Measurements on Mn3Pt (cubic L1_2, Pm-3m) find a band gap of 0 eV (metallic, no gap).
Task: estimate the DFT (PBEsol) result for Mn<sub>3</sub>Pt in P6<sub>3</sub>/mmc.
Answer: theoretical bandgap energy 0.00 eV